tetragonal Ga1 O2 S1 Y1 (P4mm, #99) by DFT (r2SCAN) → volume 15.5 Å³/atom
NaBaAgPbSe4 (I-4) by DFT (PBEsol) → volume 28.7 Å³/atom
MgCdSnS3 (P3m1), -0.5% biaxial strain in the (11-20) plane by r2SCAN+D3(BJ) → volume 20.4 Å³/atom
tetragonal Ge1 P2 Zn1 (P-4m2, #115) by DFT (PBEsol) → volume 19.7 Å³/atom; vs experiment: Ge1 P2 Zn1 (I-42d): volume = 20.05 Å³/atom (diffraction)
tetragonal Al3 P1 Sb2 (I-4m2, #119), ε_biax = +0.5% in the (110) plane by vdW-DF-C09 → volume 26.6 Å³/atom
orthorhombic V1 W3 (Cmcm, #63) by DFT (PBEsol) → volume 15.0 Å³/atom
orthorhombic ordered Sc0.5In0.25Ga0.25N (Cmmm, #65), ε_biax = +1.2% in the (100) plane by DFT (r2SCAN) → volume 11.5 Å³/atom
orthorhombic Ge1 O5 Y2 (Cmc21, #36) by SG4 → volume 13.2 Å³/atom; vs experiment: Ge1 O5 Y2 (C2/c): volume = 14.09 Å³/atom (300 K, diffraction)
CeMg2Si2-type BaPd2As2 by PET-MAD-S 1.6 (machine-learned potential) → volume 22.2 Å³/atom
tetragonal Rh1 Ta1 (P4/mmm, #123) by PBEsol+SOC → volume 15.4 Å³/atom
tetragonal Hf2 Mg1 N1 Sc1 (P4/mmm, #123) by DFT (r2SCAN) → volume 17.8 Å³/atom
hexagonal Ag1 N2 Ti3 (P63/mmc, #194) by MACE-MPA-0 (machine-learned potential) → volume 12.4 Å³/atom
rhombohedral ordered Ga0.5Al0.5P0.5As0.5 (R3m, #160) by hybrid DFT (HSE06) → volume 21.6 Å³/atom
YCuAg (C2/m) by DFT (PBEsol) → volume 19.0 Å³/atom
tetragonal ordered LiCl0.5Br0.5 (P-4m2, #115), at 1 GPa by DFT (r2SCAN) → volume 21.8 Å³/atom
tetragonal Mg1 Sc1 Y2 (P4mm, #99) by hybrid DFT (HSE06) → volume 28.7 Å³/atom
orthorhombic Ag2 K1 (Imma, #74) by DFT (r2SCAN) → volume 26.5 Å³/atom
hcp Al (P63/mmc), +0.8% uniaxial strain along [0001] by hybrid DFT (HSE06) → volume 16.5 Å³/atom; vs experiment: unstrained Al (Fm-3m): volume = 16.60 Å³/atom (diffraction)
Nb4Ni (Fmmm), at 12 GPa by vdW-DF2 → volume 16.6 Å³/atom
monoclinic ordered Mg0.5Cd0.25Zn0.25Te (Cm, #8), +1.5% axial strain in the [010] direction by DFT (r2SCAN) → volume 33.0 Å³/atom
monoclinic ordered Cs0.5Rb0.5AlS2 (C2, #5), -3% axial strain in the [010] direction by DFT (PBEsol) → volume 28.6 Å³/atom
tetragonal Rh1 Y1 Zr2 (P4mm, #99) by DFT (r2SCAN) → volume 22.3 Å³/atom
BaLuO6Br (P312), at 3 GPa by DFT (PBEsol) → volume 14.9 Å³/atom
monoclinic ordered Y2S2.5Te0.5 (C2/m, #12) by PET-OMAD-S (machine-learned potential) → volume 26.4 Å³/atom